Computed values

Within r²SCAN, InZnRh2 (No. 123) (biaxially strained by +2% in the (110) plane) is found to have a unit cell dimension a of 3.112 Å, a c-axis lattice parameter of 6.278 Å, a density of 10.55 g/cm³, an average nearest-neighbor distance of 2.642 Å, a shortest center-to-vertex distance in the In coordination polyhedron of 2.731 Å and a maximum first-shell In–neighbour separation r_max of 3.139 Å.

Within GW (G0W0@HSE06), BeCs2O2 (No. 139) is found to have a calculated E_g^dir of 5.304 eV.

Within GFN1-xTB (tight binding), AlGa5N6 (No. 65) (+2% (001) biaxial strain, out-of-plane dimension fixed) is found to have an E_strained − E_unstrained of 7.397 meV atom⁻¹ and a mean in-plane stress σ_∥ (positive = tensile) of 4.982 GPa.

TiCu2S3 (No. 12) was studied in PET-OMAD-S (machine-learned potential), where its E_form equals -0.8 eV atom⁻¹.

Zr2HfS3Se3 (No. 156) (in the unit cell of TiZr2S3Se3) was studied in LAK, where its calculated band-gap energy equals 0.9 eV.

Within DFT-LDA, Al3Zr2 (No. 83) is found to have an E_form of -0.5 eV atom⁻¹. In the lab, Al3Zr2 (orthorhombic Al3Zr2 type (oF40), Fdd2) shows a formation enthalpy of -0.6177 eV/atom (298 K, solution calorimetry in liquid Al).

ordered Si0.25Ge0.75C (No. 6) was studied in rSCAN, where its N(E) within ~0.4 eV of E_F equals 0.246 states/eV per atom.

Within r²SCAN, AlCs2AgF6 (No. 225) is found to have a V/N of 16 Å3/atom.

Within r2SCAN+rVV10, CoRuNb2 (No. 123) is found to have a V/N of 15 Å3/atom.

Hf3TiO8 (C2/m) (on the lattice of Hf3ZrO8) was studied in GGA-PBEsol (remark: without LO-TO splitting), where its highest phonon wavenumber at q = 0 (without LO–TO splitting) equals 736 cm^-1.

ordered Ga0.25Al0.25In0.5Sb0.25As0.75 (No. 25) was studied in HSE, where its bulk modulus B_0 equals 60 GPa.

Within r2SCAN-L, PdNbZr2 (No. 123) is found to have a N(E) within ~0.2 eV of E_F of 0.854 states/eV per atom and an average v_F of 3.819 10⁵ m/s.

Within MGGAC, ZrBaSi2O7 (No. 5) is found to have a calculated E_g^dir of 5.278 eV.

alpha-AuTi was studied in vdW-DF-cx, where its V/N equals 17 Å3/atom. In experiments on AuTi (Pm-3m), the volume is 17.23 Å³/atom (diffraction).

Within r²SCAN, TaP (No. 109) (ε_[110] = -1.6%, uniaxial) is found to have a unit cell dimension a of 3.295 Å, a c-axis lattice parameter of 11.51 Å, a density of 11.27 g/cm³, an average nearest-neighbor distance of 2.506 Å, a shortest center-to-vertex distance in the Ta coordination polyhedron of 2.506 Å and a maximum first-shell Ta–neighbour separation r_max of 2.540 Å. When unstrained TaP (NbAs type, I41md) is measured, a = 3.319, c = 11.341 Å and the density is 10.9 g/cm³.

Within GGA-PBEsol, In4BrCl3 (Cm) is found to have a mean bond length at the Cl site for 5-fold coordination of 3.075 Å and a mean bond length at the Br site for 5-fold coordination of 3.100 Å.

Within r2SCAN+D3(BJ), ScY3O6 (No. 148) is found to have an ε_s of 13.

Within HSE, Ir2Sc3Hf (No. 42) (remark: without LO-TO splitting) is found to have a highest phonon wavenumber at q = 0 (without LO–TO splitting) of 240 cm^-1.

TiZnN2 (No. 122) (biaxially strained by +3% in the (001) plane) was studied in GGA-PBEsol, where its E_strained − E_unstrained equals 9.640 meV atom⁻¹ and its mean in-plane stress σ_∥ (positive = tensile) equals 4.460 GPa.

InCu2Ni (No. 123) was studied in HSE (remark: doubtful: it includes the strain energy of another functional's geometry), where its E_form equals -0.1 eV atom⁻¹.

Within WC, Zn2AgZr (No. 123) (remark: doubtful) is found to have an average v_F of 3.327 10⁵ m/s.

CdAs2 (I4122) (-2.25% uniaxial strain along [110]) was studied in HSE, where its unit cell dimension a equals 7.971 Å, its c-axis lattice parameter equals 4.746 Å, its density equals 5.778 g/cm³, its average nearest-neighbor distance equals 2.526 Å, its shortest center-to-vertex distance in the As coordination polyhedron equals 2.431 Å and its maximum first-shell As–neighbour separation r_max equals 2.725 Å. Measurements on unstrained CdAs2 (I4122) find a = 7.95, c = 4.67 Å (powder, X-ray diffraction). Measurements on unstrained CdAs2 (tetragonal, I4122) find a density of 5.8 g/cm³.

PtRhZr (No. 194) was studied in GGA-PBEsol, where its lowest optical phonon frequency at Γ (imaginary shown as negative) equals 59.25 cm^-1, its basal-plane ρ_e-ph at 300 K equals 40.83 μΩ cm, its phonon-induced electrical resistivity in the c direction at 300 K equals 35.77 μΩ cm, its λ_e-ph equals 0.493 and its mean free path of electrons at 300 K equals 4.742 nm.

VLiF6 (No. 12) (ε_[001] = -2.4%, uniaxial) was studied in r2SCAN+D3(BJ) (remark: without LO-TO splitting), where its highest phonon wavenumber at q = 0 (without LO–TO splitting) equals 692 cm^-1.

Within DFT-LDA, ordered ZnSn0.5Si0.5As2 (No. 121) is found to have an E_form of -0.2 eV atom⁻¹.

Within HSE, Au3In2P5 (No. 160) is found to have a calculated band-gap energy of 0.0 eV.

ScSbSe3 (P21/m) (-1% uniaxial strain along [100]) was studied in r2SCAN+D3(BJ), where its lowest optical phonon frequency at Γ (imaginary shown as negative) equals 52.05 cm^-1.

AuGePSe (No. 160) was studied in HSE, where its V/N equals 23 Å3/atom.

In4BP5 (No. 160) was studied in r2SCAN+D3(BJ)-ATM, where its E_form equals -0.1 eV atom⁻¹.

Within DFT-LDA, Rb2PoCl6 (No. 225) is found to have a single-crystal elastic constant C44 of 12.20 GPa, a ν_VRH of 0.317, a speed of sound (longitudinal, polycrystalline) of 3.066 km/s, a polycrystalline shear wave velocity of 1.587 km/s and a Debye temperature from elastic constants of 174.9 K.

HfCu2BaS4 (No. 23) (ε_[100] = +2.4%, uniaxial) was studied in evGW0@r2SCAN, where its calculated E_g^dir equals 2.682 eV.

PdTa (No. 51) was studied in rMS-RPBEl, where its E_form equals -0.3 eV atom⁻¹.